Task: estimate the r2SCAN result for InNaO2 in P63/mmc (using the NaYO2 cell parameters).
Answer: static dielectric constant 15.0

Task: estimate the r2SCAN result for Al4CuAg in R-3m.
Answer: electronic DOS in a window of about ±0.2 eV centered on the Fermi energy 0.271 states/eV per atom, directionally averaged bare plasma frequency 7.657 eV, ħω_p,ab 7.765 eV, c-axis unscreened plasma energy 7.438 eV, orientation-averaged ρλ product 10.21 10⁻¹⁶ Ω m² and bulk resistivity × MFP, basal plane 9.878 10⁻¹⁶ Ω m²

Task: estimate the AM05 result for NiNbBaAs2 in I-4m2.
Answer: formation energy -0.71 eV per atom

Q: What does HSE06+D3(BJ) give for Sn2ZrS5Se in P3m1 (biaxially strained by +0.8% in the (0001) plane)?
A: The minimum optical phonon frequency ω_min at the Γ point (imaginary modes negative) is 26.87 cm⁻¹.

Task: estimate the PBEsol result for Pd2PtHf in P4/mmm.
Answer: C13 163.7 GPa, C33 324.1 GPa, C44 121.4 GPa, directionally averaged bare plasma frequency 2.467 eV, ħω_p,ab 2.471 eV and c-axis unscreened plasma energy 2.458 eV

Task: estimate the PBEsol result for HfPbO3 in P21/m.
Answer: average volume per atom 14.7 Å³ per atom
Experimentally, HfPbO3 (Pbam) has a volume of 13.97 Å³/atom (diffraction).

Task: estimate the WC result for Al2Mg6N in Fm-3m (using the Mg6In2N cell parameters).
Answer: theoretical electronic band gap 0.00 eV

Q: What does HSE06 give for AlB2-type CrB2 in P6/mmm?
A: The average volume per atom is 7.9 Å³ per atom.
Measurements on CrB2 (P6/mmm) find a volume of 7.82 Å³/atom (diffraction).

Q: What does HSE06 give for Ca3Te2Se in Immm?
A: The transverse sound velocity vt of the polycrystalline aggregate is 2.599 km s⁻¹ and the Debye characteristic temperature from elastic data is 274.8 K.

Task: estimate the r2SCAN+rVV10 result for FeB-type MnB (biaxially strained by +1% in the (100) plane).
Answer: theoretical electronic band gap 0.00 eV
In the lab, unstrained MnB (Pnma) shows a band gap of 0 eV (a metal, no gap).

Q: What does r2SCAN+D4 give for ordered Sr1.5Ca0.5Li in P4/mmm?
A: The average volume per atom is 42.3 Å³ per atom.

Task: estimate the GW (G0W0 from HSE06) result for Zn3STe2 in Imm2.
Answer: theoretical direct gap Eg,dir 2.514 eV

Q: What does rVV10 give for VS2 in R-3m?
A: The average volume per atom is 18.0 Å³ per atom.

Q: What does r2SCAN+D3(BJ) give for Cu2HOCl in P4mm?
A: The me* is 0.45 m₀.

Task: estimate the PET-OMat-S (machine-learned potential) result for MoTa2Nb3 in Amm2.
Answer: Voigt–Reuss–Hill shear modulus 23.98 GPa, Young's modulus E in the Hill approximation 69.01 GPa, Poisson's ratio (Voigt–Reuss–Hill average) 0.439, longitudinal acoustic velocity (polycrystalline average) 4.379 km s⁻¹, transverse sound velocity vt of the polycrystalline aggregate 1.446 km s⁻¹ and Debye characteristic temperature from elastic data 187.7 K

Task: estimate the PBEsol result for MnCrCaP2 in I-4m2 (biaxially strained by +3% in the (100) plane).
Answer: net spin moment 0.62 μB per atom

Q: What does bond-order (force field) give for wurtzite GaAs in P63mc ([0001]–[11-20] shear strain: +6.75%)?
A: The minimum optical phonon frequency ω_min at the Γ point (imaginary modes negative) is 91.77 cm⁻¹.

Task: estimate the PBEsol+D3(BJ) result for Hg4CsP2As in P4/mmm.
Answer: average volume per atom 24.3 Å³ per atom

Task: estimate the GW (G0W0 from r2SCAN) result for CaKI2Br in P1 (biaxially strained by +1% in the (001) plane).
Answer: theoretical electronic band gap 6.42 eV

Task: estimate the PET-OMat-S (machine-learned potential) result for Sn2HgMgAs4 in I-4.
Answer: bulk elastic modulus 45 GPa

Task: estimate the HSE06 result for Bi2Ru2ZrHf in P-4m2.
Answer: average volume per atom 21.7 Å³ per atom

Q: What does HSEsol give for Hf8Rh2AgAu in I4/mmm?
A: The theoretical electronic band gap is 0.00 eV.

Task: estimate the r2SCAN result for antiperovskite PbSr3O (biaxially strained by -1% in the (110) plane).
Answer: crystallographic density Dx 5.942 g/cm3, average nearest-neighbour interatomic distance 2.777 Å, shortest Pb–neighbor distance in the first coordination shell 3.617 Å, d_max from Pb to its first coordination shell 3.670 Å and relative change in the (110) interplanar spacing 0.437 %

Task: estimate the rev-vdW-DF2 result for ScBC in P63/mmc.
Answer: average volume per atom 8.9 Å³ per atom